When neutral N at an interstitial site in ZrPd2Si2 (#139) (25-atom simulation cell) is calculated with MS-PBEl, the electronic DOS in a window of about ±0.4 eV centered on the Fermi energy is 0.430 states/eV per atom.

In the lab, La2Ni7 (hexagonal Ce2Ni7 type, P63/mmc) shows an ordered moment of 0.12 μB (single crystal, for Ni, magnetization). When Gd2Co7-type La2Ni7 is calculated with DFT (PBEsol), the electronic DOS in a window of about ±0.4 eV centered on the Fermi energy is 0.966 states/eV per atom, the degree of spin polarisation around E_F is -15.03 % and the largest local magnetic moment (spin contribution) is 0.278 μ_B.